Computed values

At the PBEsol level, Ta3NbO10 in Amm2 (biaxially strained by -3.6% in the (001) plane, cell otherwise fixed) shows an average electron effective mass of 1.28 m_0.
At the optB86b-vdW level, NaTiNBr in R3m (-1.5% equibiaxial strain in (0001)) shows a cell volume per atom of 15.7 Å³/atom.
According to revTPSS, SnGeSi6 in P1 (P1 ordered phase, 56% dissimilar pairs) has a computed Eg of 0.27 eV.
At the PBE level, MnNiTi2O6 in R3 (+3.38% [11-20]/[0001] shear strain) shows a maximum local spin moment of 4.222 Bohr magnetons, an E(ε) − E(0) of 2.230 meV atom⁻¹ and a shearing stress of 2.025 GPa.
According to PBE, LiCuBi2S6 in R3 (+1.2% equibiaxial strain in (0001)) has a cell volume per atom of 22.9 Å³/atom.
In experiments on NaCl (NaCl structure, Fm-3m), the band gap is 8.6 eV. According to HSE06, NaCl in P63/mmc has a computed Eg of 6.05 eV.
At the PBE+D3(BJ) level, Mg3Zn4O7 in Cm (Cm ordered phase, 43% dissimilar pairs) (remark: doubtful: it includes the strain energy of another functional's geometry) shows a ΔHf of -1.96 eV atom⁻¹.
At the PBEsol level, NbSi7C8 in P3m1 (remark: doubtful: it includes the strain energy of another functional's geometry) shows a ΔHf of -0.14 eV atom⁻¹.
According to PBEsol+D3(BJ), CaF2 in Pnma (-3% uniaxial strain along [010], other dimensions held) has an average electron effective mass of 0.74 m_0.
At the rev-vdW-DF2 level, Sn8SSe5Te2 in Pm (cell parameters taken from Ge8SSe5Te2) shows a mean density of states in a window of roughly ±0.4 eV centred on EF of 0.100 states/eV per atom.
At the LDA level, a sheet of HfVS3Se shows a net magnetic moment μ of 0.06 Bohr magnetons per atom.
According to PET-OMAD-S (machine-learned potential), lutetium nickel borocarbide in I4/mmm (+2.4% equibiaxial strain in (110)) has a cell volume per atom of 10.6 Å³/atom.
According to MACE-MPA-0 (machine-learned potential), Ti2NbN3 in Cmmm has a compression modulus of 266 GPa.
According to WC, PdNi in R-3m (-2% biaxial strain in the (0001) plane) has a mean density of states in a window of roughly ±0.2 eV centred on EF of 1.587 states/eV per atom, a Fermi velocity averaged over the Fermi surface of 2.944 10⁵ m/s, a spin polarization around the Fermi energy of -76.42 %, a maximum local spin moment of 0.794 Bohr magnetons, an E(ε) − E(0) of 12.42 meV atom⁻¹ and an average of the two in-plane principal stresses (tension taken as positive) of -8.820 GPa.
As measured, NbC (Fm-3m) has a shear modulus of 200 GPa (cubic, 293 K), a Young's modulus of 429 GPa (polycrystal, 300 K, nanoindentation), a C11 of 620 GPa (rock salt, single crystal) and a C12 of 200 GPa (rock salt, single crystal). At the PBE level, cubic niobium carbide shows a mean density of states in a window of roughly ±0.2 eV centred on EF of 0.370 states/eV per atom, a Fermi velocity averaged over the Fermi surface of 8.027 10⁵ m/s, a modulus of rigidity (Hill average) of 212.0 GPa, a Hill-averaged Young's modulus of 515.9 GPa, an elastic stiffness coefficient c11 of 673.9 GPa and an elastic stiffness coefficient c12 of 118.1 GPa.
At the rev-vdW-DF2 level, NbReSe4 in P-6m2 (cell parameters taken from NbReS4) shows a mean density of states in a window of roughly ±0.2 eV centred on EF of 0.676 states/eV per atom.
At the PBE level, a sheet of SnSb2Te4 (+3% biaxial strain in its plane) shows an electron affinity χ of 4.72 eV.
At the TPSS level, TiW in Cmmm (-0.8% equibiaxial strain in (010)) shows a mean density of states in a window of roughly ±0.2 eV centred on EF of 1.356 states/eV per atom and a Fermi velocity averaged over the Fermi surface of 4.066 10⁵ m/s.
At the rSCAN level, Pt8Ge3Si5 in Pm (+0.5% equibiaxial strain in (001)) shows a mean density of states in a window of roughly ±0.4 eV centred on EF of 0.251 states/eV per atom.
According to PBEsol, BiS3 in R3m has a cell volume per atom of 24.4 Å³/atom.
According to PET-OMat-S+D3(BJ) (machine-learned potential), In2Ga3P5 in R3m has a ΔHf of -0.28 eV atom⁻¹.
At the r²SCAN+rVV10 level, CuInSn in I4mm (remark: doubtful: it includes the strain energy of another functional's geometry) shows a ΔHf of 0.15 eV atom⁻¹.
As measured, unstrained MgO (Fm-3m) has a volume of 9.33 Å³/atom (298 K, diffraction). According to rigid-ion Morse (force field), periclase (magnesium oxide) (-1.2% equibiaxial strain in (111)) has a cell volume per atom of 9.4 Å³/atom.
At the rigid-ion Morse (force field) level, Sc2GeSiO7 in C2/m (C2/m ordered phase, 100% dissimilar pairs) shows a cell volume per atom of 12.1 Å³/atom.